Simulation summary

Compound  Symmetry  Case  Method  Remark  Computed VBM–CBM gap [eV]  observed
Al2InGaO6  P-3m1  +0.8% (0001) biaxial strain  HSE06@PBE  -  3.96  -
CdHgBr2I2  P-4m2  -  PBEsol+D3(BJ)  -  1.19  -
SiGe5N8  Pm  +3% (001) biaxial strain  PBEsol  -  1.63  -
Hg3Bi2S2Cl8  C2/m  -  PBE0@PBE  -  4.74  band gap = 3.26 eV (optical measurement)
CuPt-ordered InGaAs2  R3m  (0001) plane strained biaxially by +3.6%, remaining dimensions unchanged  PBEsol  doubtful: the gap is so narrow that the bands may be crossed or inverted  0.08  Ga0.5In0.5As (alloy, F-43m): band gap = 0.72 eV (polycrystal, 300 K, direct, n = 5e16 to 2.5e18 cm-3, photoconductivity)
BaPtZnGa  R3m  -  r2SCAN  -  0.00  -
GaAlO3  Cm  -  HSE06@PBE  -  5.06  GaAlO3 (alloy, R-3c): band gap = 6.45 eV (film, XPS energy-loss onset)
Re2MoS5Se  -  two-dimensional structure  GLLB-SC  -  0.69  -
ZnAl2P2I2  C2  -  r2SCAN  -  1.33  -
aluminium monoselenide  -  two-dimensional structure, uniaxially strained by -0.75% along a shortest lattice vector  HSE06@PBE  -  2.35  -
Pb2SnGe  P-4m2  -3% axial strain in the [110] direction  rVV10  -  0.00  -
Mo2SSeTe2  P3m1  -  GW (G0W0@PBE)  -  0.67  -